Computed values

| Compound | Space group | Case | Method | Result | observed |
|---|---|---|---|---|---|
| orthorhombic Sr<sub>2</sub>CuO<sub>3</sub> | Immm, orthorhombic | +2% (010) biaxial strain | DFT-PBEsol | volume per atom 15 Å^3/atom | unstrained Sr2CuO3 (Immm): volume = 14.54 Å³/atom (diffraction) |
| orthorhombic La<sub>3</sub>Y<sub>3</sub>Zn<sub>3</sub>Mg<sub>2</sub>Al | Imm2, orthorhombic | - | DFT-r2SCAN | lowest zone-centre optic mode frequency (negative when imaginary) 44.45 cm⁻¹ | - |
| Mg2STe | P3m1 | +2.25% biaxial strain in the (0001) plane | PET-OMAD-S (machine-learned potential) | elastic strain energy 5.415 meV per atom; mean in-plane stress (negative in compression) 1.377 GPa | - |
| SrCaPtAl | R3m | - | DFT-r2SCAN | formation enthalpy -0.7 eV/atom | - |
| tetragonal ordered Hf<sub>0.5</sub>Zr<sub>0.5</sub>RuSb | P-4m2, tetragonal | +2.4% strain along [110], no Poisson relaxation | DFT-PBEsol | lowest zone-centre optic mode frequency (negative when imaginary) 86.66 cm⁻¹ | - |
| monoclinic Ga<sub>3</sub>AlN<sub>3</sub>As | Pm, monoclinic | -1.2% (001) biaxial strain | DFT-r2SCAN | lattice constant a 5.410 Å; cell parameter along the b axis 3.312 Å; lattice parameter c 5.943 Å; density ρ 5.506 g/cc; mean nearest-neighbour (NN) spacing 1.994 Å; shortest center-to-vertex distance in the As coordination polyhedron 2.276 Å | - |
| monoclinic Nb<sub>2</sub>TaMo | C2/m, monoclinic | - | PET-MAD-S 1.6 (machine-learned potential) | G<sub>H</sub> 38.43 GPa; Hill Young's modulus E<sub>H</sub> 105.1 GPa; ν<sub>H</sub> 0.367; longitudinal sound speed in the polycrystalline material 4.085 km s⁻¹; polycrystalline shear wave velocity 1.870 km s⁻¹; θ<sub>D</sub>^el 241.8 K | - |
| tetragonal Pt<sub>2</sub>CuAl | I4/mmm, tetragonal | - | HISS | N(E) within ~0.2 eV of E<sub>F</sub> 0.178 states/eV per atom; average Fermi velocity 12.91 10⁵ m/s | - |
| tetragonal YRhAu<sub>2</sub> | I4/mmm, tetragonal | - | r2SCAN+SOC | calculated E<sub>gap</sub> 0.0 eV | - |
| tetragonal Ca<sub>3</sub>AlN<sub>3</sub> | P4/mmm, tetragonal | +2% strain along [001], no Poisson relaxation | PET-OMAD-S (machine-learned potential) | lowest zone-centre optic mode frequency (negative when imaginary) 151.4 cm⁻¹ | - |
| rhombohedral CsIrSe<sub>2</sub> | R3m, rhombohedral | - | TM | harmonic mean of the directional hole effective masses 0.864 mₑ | - |
| cubic K<sub>2</sub>SCl<sub>6</sub> | Fm-3m, cubic | - | DFT-PBEsol | calculated E<sub>gap</sub> 2.0 eV | - |